Computed values

| Crystal | Symmetry | System | measured | Functional | Remark | Result |
|---|---|---|---|---|---|---|
| SmBiW2O9 (samarium bismuth tungsten oxide) | Pnma | r2SCAN-optimized structure | - | PBE0 | 4f levels left out | theoretical band gap E_g 5.12 eV |
| NaSb (sodium antimonide) | P2_1/c | - | volume 29.80 Å³/atom (diffraction) | DFT-PBE | - | cell volume per atom 30.5 Å³/atom |
| triclinic thallium antimony disulfide | - | geometry from r2SCAN plus rVV10 nonlocal correlation | smallest direct gap 1.69 eV (300 K, reflectivity) | DD-r2SCANH with spin-orbit coupling | - | theoretical E_g (direct) 1.97 eV |
| tetragonal LaOCl | P4/nmm | - | - | rev-vdW-DF2 | - | theoretical E_g (direct) 3.95 eV |
| CaMg2 | P63/mmc | - | a = 6.23, c = 10.12 Å (hexagonal, phase in as-cast multiphase Mg-Ca-Mn-Zr-Y alloy, XRD) | RPBE | - | a 6.317 Å; unit cell dimension c 10.217 Å |
| calcium zinc oxysulfide (CaZnOS) | P6_3mc | r2SCAN-optimized structure | band gap 3.7 eV (experimental value quoted from Sambrook et al. 2007) | G₀W₀@r2SCAN | - | theoretical E_g (direct) 4.56 eV |
| BiCuOSe | P4/nmm | - | bulk modulus 83 GPa (powder, synchrotron XRD in diamond anvil cell) | optB86b-vdW | - | bulk modulus 83 GPa |
| Ti3GeC2 | P6_3/mmc | - | - | PBE0 | - | cell volume per atom 12.1 Å³/atom |
| cotunnite-type lead dibromide | - | - | formation enthalpy -277.4 kJ/mol (298 K) | vdW-DF2 | - | E_form -1.01 eV/atom |
| zinc blende gallium(III) nitride | - | - | highest zone-centre phonon 552 cm⁻¹ | PET-OMAD, harmonic, on a structure that the potential relaxed and DFT didn't | without LO-TO splitting | highest phonon wavenumber at q = 0 (without LO–TO splitting) 531 cm^-1 |
| Re4Si7 (rhenium silicide) | Cm | - | - | revPBE | - | a 23.340 Å; b-axis lattice constant 3.167 Å; unit cell dimension c 8.363 Å; lattice angle β 92.82 ° |
| Ni3P | I-4 | - | volume 10.98 Å³/atom (diffraction) | MACE-MPA-0 (a learned potential that was trained on PBE), at its own relaxed structure and not DFT's | - | cell volume per atom 11.0 Å³/atom |